1. rhombohedral Nb<sub>2</sub>Zr<sub>2</sub>CN<sub>3</sub> (R-3m): r2SCAN calculated band gap 0.00 eV
2. trigonal CsMoSO<sub>6</sub> (P312): LDA calculated band gap 0.00 eV
3. orthorhombic SnSi<sub>4</sub>Ge<sub>5</sub> (Imm2), under +2.25% shear between [100] and [001]: PBEsol calculated band gap 0.18 eV
4. Rb2Na3Br5 (C2/m), -0.5% uniaxial strain along [001]: HSE06 calculated band gap 5.16 eV
5. tetragonal V<sub>2</sub>Si (I4/mcm), using the Ta<sub>2</sub>Si cell parameters: PBEsol calculated band gap 0.00 eV
6. C6H6 (Pbca), +1.5% biaxial strain in the (010) plane: non-SCC DFTB+LJ (tight binding) calculated band gap 5.46 eV [measured: unstrained C6H6 (Pbca): optical gap = 4.7 eV (lowest singlet exciton)]
7. trigonal Ti<sub>3</sub>CoPt<sub>2</sub>Si<sub>3</sub> (P3m1), -2% biaxial strain parallel to (0001): PBEsol calculated band gap 0.00 eV
8. cubic Sc<sub>3</sub>InO (Pm-3m): OFR2 calculated band gap 0.00 eV
9. Pb2S3 (R-3): r2SCANh calculated band gap 0.74 eV
10. CuNi4Al5 (P3m1), at 2 GPa: HSE06 calculated band gap 0.00 eV
11. tetragonal WMn<sub>2</sub>Ge (P4/mmm), +2.25% biaxial strain parallel to (001): HSE06 calculated band gap 0.00 eV
12. triclinic C<sub>6</sub>H<sub>8</sub>I<sub>4</sub>Hg<sub>2</sub>N<sub>2</sub> (P-1): HSE06+D3(BJ) calculated band gap 3.25 eV
13. triclinic C<sub>6</sub>H<sub>4</sub>F<sub>8</sub>N<sub>2</sub>O<sub>6</sub> (P-1): LDA calculated band gap 4.21 eV
14. AgInSiSe4 (I-4): HSE06 calculated band gap 2.28 eV
15. rhombohedral SnBiSe<sub>3</sub> (R-3), +1.6% biaxial strain parallel to (0001): r2SCANh calculated band gap 0.68 eV
16. β-NiMn, +2% [001] uniaxial strain: PBEsol calculated band gap 0.00 eV [measured: unstrained NiMn (L1_0, P4/mmm): band gap = 0 eV (a metal, no gap)]